Within GFN1-xTB (tight binding), Ga2Al2SbPAs2 in Aem2 is found to have an isotropic aggregate V<sub>P</sub> of 4.778 km/s, a polycrystalline transverse sound velocity of 2.470 km/s and an elastic Debye temperature θ<sub>D</sub> of 287.4 K.
Within HSE06@PBE, GeSi2O6 in C222 is found to have a theoretical energy gap of 6.57 eV.
When unstrained FeI3O9 (P63) is measured, the ordered moment is 4.08 μB (for Fe, 1.6 K, neutron powder diffraction). Within optB88-vdW, FeI3O9 in P63 (+2.4% uniaxial strain along [0001]) (remark: not the ground state; doubtful) is found to have a maximum spin magnetic moment on a single atom of 3.922 μB.
MgZn<sub>4</sub>CoO<sub>6</sub> in #156 was studied in r2SCAN meta-GGA (remark: not the ground state; doubtful: it includes the strain energy of another functional's geometry), where its formation energy from the elements equals -1.74 eV per atom.
Sc<sub>10</sub>Ge<sub>3</sub>Si<sub>3</sub> in #189 was studied in rev-vdW-DF2, where its theoretical energy gap equals 0.00 eV.
Within SevenNet-l3i5+D3(BJ) (machine-learned potential), ScGa<sub>2</sub>AlS<sub>6</sub> in #146 is found to have a mean atomic volume of 18.4 Å³ per atom.
CdAl2O4 in Pnma was studied in DFT (PBE), where its theoretical energy gap equals 2.37 eV.
Sn<sub>2</sub>Hg<sub>3</sub>Se<sub>4</sub>Te in #107 was studied in PET-MAD-S 1.6 (machine-learned potential), where its lowest q = 0 optical phonon frequency ν<sub>opt</sub> (minus sign if imaginary) equals 19.53 cm-1.
Measurements on unstrained NbN (Fm-3m) find a volume of 10.57 Å³/atom (diffraction). NbN in I41md (-0.75% biaxial strain in the (001) plane) was studied in DFT (PBE), where its mean atomic volume equals 10.8 Å³ per atom.
Within HSE06@PBE, Cd<sub>3</sub>ZnSe<sub>4</sub> in #6 (at 8 GPa) is found to have a theoretical energy gap of 1.86 eV.
PdNi6AuIn4 in Pmm2 (+1.6% biaxial strain in the (001) plane) was studied in SevenNet-0 (machine-learned potential), where its mean atomic volume equals 16.9 Å³ per atom.
WNbS<sub>2</sub>Se<sub>2</sub> in #156 ((0001) plane strained biaxially by +3%, remaining dimensions unchanged) was studied in optB88-vdW, where its mean density of states in a window of roughly ±0.2 eV centred on E<sub>F</sub> equals 0.511 states/eV per atom.